## Pb2NCl [#166]
r²SCAN results
V/N: 23 Å3/atom

## cubic perovskite BaTiO3, -1% [111] uniaxial strain
PBE results
V/N: 13 Å3/atom
experiment: unstrained BaTiO3 (Pm-3m): volume 12.87 Å³/atom (diffraction)

## HfGeTi2O8 [#25], +2.25% [010]/[001] shear strain
LDA results
average electron effective mass: 0.56 mₑ

## zinc-blende GaN [F-43m], +3% biaxial strain in the (110) plane, other dimensions held
PBEsol results
hole conductivity effective mass (directional harmonic mean): 0.301 mₑ
elastic strain energy: 27.28 meV per atom
average in-plane stress (tensile positive): 12.17 GPa
experiment: unstrained GaN (hexagonal, P63mc): hole mass 0.8 m_e (300 K)